| formula | space group | system | method | result | experiment |
|---|---|---|---|---|---|
| ordered Mg0.5Cd0.5Se0.5S0.5 | Pc, No. 7 | - | r2SCAN | average distance from Se to its 4 nearest neighbors 2.593 Å; average distance from S to its 4 nearest neighbors 2.550 Å | - |
| Sc2O2S | P-3m1, No. 164 | - | MACE-MPA-0 (machine-learned potential) | volume 13.8 A^3/atom | Sc2O2S (P63/mmc): volume = 13.43 Å³/atom (diffraction) |
| Ca2Co3Au | R-3m, No. 166 | biaxial ε_∥ = +2%, (10-10) plane | CHGNet 0.3.0 (machine-learned potential) | volume 17.5 A^3/atom | - |
| ordered KCaI2.5Br0.5 | Amm2, No. 38 | - | PBEsol | longitudinal sound velocity v_l (polycrystalline) 2.707 km s⁻¹; isotropic aggregate V_S 1.471 km s⁻¹; Debye temperature from elastic wave velocities 146.0 K | - |